First-principles data

We ran DFT-r2SCAN on orthorhombic U2Fe4GeSi3 (Amm2, #38) and found that its volume is 16.0 Å³ per atom.

We ran HSE06+D3 on monoclinic Tl2CuGaO3 (Cm, #8) and found that its volume is 16.6 Å³ per atom.

We ran DFT-r2SCAN on tetragonal NaTmF4 (I4_1/amd, #141) and found that its volume is 12.5 Å³ per atom.

We ran DFT-r2SCAN on cubic FeCoAlSi (F-43m, #216) and found that its volume is 10.7 Å³ per atom.

We ran DFT-r2SCAN on orthorhombic Ir2GaB (Amm2, #38) and found that its volume is 12.4 Å³ per atom.

As measured, Ba3W2O9 (R-3c) has a volume of 14.80 Å³/atom (diffraction). We ran DFT-r2SCAN on Ba3W2O9 (P63/mmc) and found that its volume is 14.8 Å³ per atom.

We ran DFT-r2SCAN on tetragonal NbGeAs (P4/nmm, #129) and found that its volume is 17.0 Å³ per atom.

When rhombohedral Ba3Pt2 (R-3, #148) is calculated with DFT-r2SCAN, the volume is 33.9 Å³ per atom.